Computed values

At the PBE level, YCo4B [P6/mmm, #191] shows a largest local moment of 1.66 μ_B, a net magnetization of 0.57 T, a magnitude of the spin polarisation P at the Fermi energy of 69 % and a magnetic energy difference ΔE = E_other − EFM (lowest-energy other order) of 22 meV per magnetic atom. When it is measured, the ordered moment is 1.6 μB (powder, for Co, neutron diffraction) and the saturation moment per atom is 0.443 μB.

According to PBEsol, barium cobalt orthosilicate (BaCoSiO4) [Cc, #9] has a largest local moment of 2.28 μ_B, a net magnetization of 0.00 T and a magnetic energy difference ΔE = E_other − EFM (lowest-energy other order) of -3 meV per magnetic atom.

According to r2SCAN+rVV10, PbBi2Te4 [R3m, #160] has an E_form of -0.30 eV per atom. In experiments on PbBi2Te4 (R-3m), the formation enthalpy is -150 kJ/mol.

According to r2SCAN+rVV10, tolbachite (copper(II) chloride) has a calculated minimum direct band gap of 1.21 eV.

According to HSE06, CaBi2Cl2 [P-3m1, #164] has a calculated energy band gap of 0.77 eV.

At the r2SCAN level, Li2Mn(SO4)F2 [P-1, #2] shows a density of 3.18 g/cc, a formation energy ΔEcp relative to the most competing phases of 17 meV/atom and a cohesive energy of 4.53 eV per atom.

At the r2SCAN+U level, Ni5O6 [P4/mmm] shows a largest local moment of 1.73 μ_B, a net magnetization of 0.00 T, a magnitude of the spin polarisation P at the Fermi energy of 0.0 % and a magnetic energy difference ΔE = E_other − EFM (lowest-energy other order) of -47.8 meV per magnetic atom.

At the PBE level, thiospinel Co2FeS4 shows a density of 4.83 g/cc, a formation energy ΔEcp relative to the most competing phases of 71 meV/atom, a cohesive energy of 4.31 eV per atom and a density of states at the Fermi energy of 0.77 per eV per atom.

At the r2SCAN+U level, La2NiPtO6 [R-3, #148] shows a net magnetization of 0.00 μB per atom.

According to PBE, Ba2LuWO6 [Fm-3m] has a net magnetization of 0.00 μB per atom.

At the PBE level, lanthanum copper oxytelluride (LaCuOTe) [P4/nmm, #129] shows a volume per atom of 20.7 Å^3/atom.

At the r2SCAN level, Ni9H [I-4m2] shows a largest local moment of 0.84 μ_B, a net magnetization of 0.74 T, a magnitude of the spin polarisation P at the Fermi energy of 77 % and a magnetic energy difference ΔE = E_other − EFM (lowest-energy other order) of 13 meV per magnetic atom.

According to r2SCAN, MnPdGe [P4/nmm] has a volume per atom of 15.7 Å^3/atom. As measured, MnPdGe (P-62m) has a volume of 15.17 Å³/atom (diffraction).

At the r2SCAN level, TiVS2 [P-6m2, #187] shows a net magnetization of 0.00 μB per atom.

At the r2SCAN+rVV10 level, LiOH·H2O [P1] shows a net magnetization of 0.00 μB per atom.

According to r2SCAN, elpasolite Rb2KCrF6 has a calculated minimum direct band gap of 3.74 eV.

At the r2SCAN level, CsLiTe [P4/nmm, #129] shows a density of 4.16 g/cc, a formation energy ΔEcp relative to the most competing phases of -42 meV/atom and a cohesive energy of 2.77 eV per atom.

At the r2SCAN+U level, Cs3CoO4 [C2/m, #12] (remark: the magnetic order is undecided) shows a largest local moment of 2.83 μ_B, a net magnetization of 0.03 T and a magnetic energy difference ΔE = E_other − EFM (lowest-energy other order) of 0.0 meV per magnetic atom.

At the r2SCAN+U level, AgCoF5 [P2/m, #10] shows a net magnetization of 0.00 μB per atom.

According to r2SCAN, KCaBi [P4/nmm, #129] has a volume per atom of 40.9 Å^3/atom.

At the a study of an altermagnet's splitting in HSE06 (with r2SCAN's k-mesh correction) level, manganese dioxide (MnO2) [P2_1/c, #14] shows a HSE06 mean altermagnetic band splitting of 0.052 eV.

According to PBE+U, CoMnMoO6 [P-42_1m, #113] has a largest local moment of 2.83 μ_B, a net magnetization of 0.73 T, a magnitude of the spin polarisation P at the Fermi energy of 100 % and a magnetic energy difference ΔE = E_other − EFM (lowest-energy other order) of 10 meV per magnetic atom.

According to DD-r2SCANH with spin-orbit coupling, rocksalt cesium fluoride [Fm-3m, #225] has a calculated energy band gap of 10.11 eV. In experiments on CsF (Fm-3m), the band gap is 9.9 eV (rocksalt).

At the PBE level, AgHgF8 [Imm2, #44] shows an E_form of -0.83 eV per atom.

According to r2SCAN, KNi2TeSe [P4/mmm, #123] (remark: the magnetic order is undecided) has a net magnetization of 0.38 μB per atom.

At the r2SCAN+D4 level, zirconium triiodide (ZrI3) [Cmcm, #63] shows a net magnetization of 0.00 μB per atom.

According to r2SCAN+D4, Ti2PTe2 [P-3m1, #164] has a density of 5.65 g/cc, a formation energy ΔEcp relative to the most competing phases of -11 meV/atom and a density of states at the Fermi energy of 0.39 per eV per atom.

At the r2SCAN level, Na2RhTeO6 [R3] shows a volume per atom of 12.5 Å^3/atom.

According to r2SCAN, BaAgPb [P-6m2, #187] has a volume per atom of 31.9 Å^3/atom.

At the PBE level, ZrCl2 [R3m] shows an E_form of -1.72 eV per atom. When ZrCl2 (phase not stated) is measured, the formation enthalpy is -502 kJ/mol (298.15 K).

At the r2SCAN level, Ba2MgO3 [Immm, #71] shows an E_form of -2.65 eV per atom.

According to r2SCAN, YZrO2N [Pnma, #62] has a calculated energy band gap of 2.37 eV.